{"formula": "chalcopyrite ZnGeN2", "case": "+1% biaxial strain in the (001) plane", "xc": "GGA-PBEsol", "remark": "without LO-TO splitting", "highest optical phonon frequency at Γ [1/cm]": 738, "measured": "unstrained ZnGeN2 (Pna21): highest zone-centre phonon = 785.9 cm⁻¹ (single crystal, polarized micro-Raman)"}
{"formula": "3R-TaS2", "sg": "No. 160", "case": "-1% biaxial strain in the (0001) plane", "xc": "HSE06+D3(BJ)", "remark": "without LO-TO splitting", "highest optical phonon frequency at Γ [1/cm]": 425, "measured": "unstrained TaS2 (2H, P63/mmc): highest zone-centre phonon = 400 cm⁻¹ (Raman spectroscopy)"}
{"formula": "Hf2MoVN2", "sg": "No. 6", "xc": "GGA-PBEsol", "bulk elastic modulus [GPa]": 240}
{"formula": "Ga4AlBN6", "sg": "R3", "xc": "HSE06", "softest optical mode frequency at q = 0 (negative if unstable) [1/cm]": 166.7}